ordered GaSb0.25P0.75 in P-43m, #215
functional: DFT (r2SCAN)
mean atomic volume: 22.2 Å3/atom

Ti3CN2 in P-3m1, #164
functional: DFT-PBEsol
mean atomic volume: 9.5 Å3/atom

InAl4GaN6 in Cm, #8
functional: DFT-PBEsol
mean atomic volume: 11.4 Å3/atom

MgCd5SSe2Te3 in Cm, #8
functional: PET-OMAD-S (machine-learned potential)
mean atomic volume: 30.2 Å3/atom

Hf2Nb4B3C2 in C2
functional: DFT-PBEsol
mean atomic volume: 13.0 Å3/atom

MgMnN2 in I-42d
functional: MACE-MPA-0 (machine-learned potential)
mean atomic volume: 11.7 Å3/atom

wurtzite aluminum nitride
functional: DFT (LDA)
mean atomic volume: 10.3 Å3/atom
experiment: volume 10.43 Å³/atom (diffraction)

B2 nickel monoaluminide in Pm-3m, #221
functional: MEAM (force field)
mean atomic volume: 11.9 Å3/atom
experiment: volume 11.96 Å³/atom (diffraction)

AsP3Nb4O16 in P1, #1
functional: DFT-PBEsol
mean atomic volume: 13.0 Å3/atom

SrCa4La3 in Im-3m, #229
functional: PET-OMAD-S (machine-learned potential)
mean atomic volume: 39.0 Å3/atom

β-pentalithium aluminate
functional: PET-MAD-S 1.6+D3(BJ) (machine-learned potential)
mean atomic volume: 9.0 Å3/atom
experiment: volume 9.36 Å³/atom (diffraction)

ordered Fe3Al0.5In0.5C in Fm-3m, #225
functional: DFT (r2SCAN)
remark: doubtful
mean atomic volume: 11.4 Å3/atom

sphalerite-type cadmium telluride
functional: DFT-PBE
mean atomic volume: 36.2 Å3/atom
experiment: volume 34.01 Å³/atom (diffraction)

BiInO3 in R32
functional: SevenNet-0 (machine-learned potential)
mean atomic volume: 15.1 Å3/atom
experiment: BiInO3 (Pna21): volume 13.99 Å³/atom (diffraction)

Ga3Al3As2P4 in Cm, #8
functional: DFT-PBEsol
mean atomic volume: 21.1 Å3/atom

LaScSi in I4/mmm
functional: DFT-PBE
mean atomic volume: 25.3 Å3/atom

CaSc2Te2Se2 in P2/m
functional: DFT-PBEsol
mean atomic volume: 27.5 Å3/atom

Ti2WSi6 in C2/m, #12
functional: DFT-PBEsol
mean atomic volume: 13.7 Å3/atom

ordered CdS0.8Se0.2 in R3m, #160
functional: DFT-PBEsol
mean atomic volume: 25.5 Å3/atom

chalcopyrite copper aluminum telluride
functional: DFT-PBEsol
mean atomic volume: 26.9 Å3/atom

ordered Ge0.5Si0.5O2 in Pc, #7
functional: DFT-PBEsol
mean atomic volume: 15.0 Å3/atom

SnPtS4 in P2/m
functional: MACE-MPA-0+D3(BJ) (machine-learned potential)
mean atomic volume: 20.5 Å3/atom

Mg3AlScO6 in Cm
functional: MACE-MPA-0 (machine-learned potential)
mean atomic volume: 12.0 Å3/atom

TlNaF2 in R-3m, #166
functional: DFT (LDA)
mean atomic volume: 15.3 Å3/atom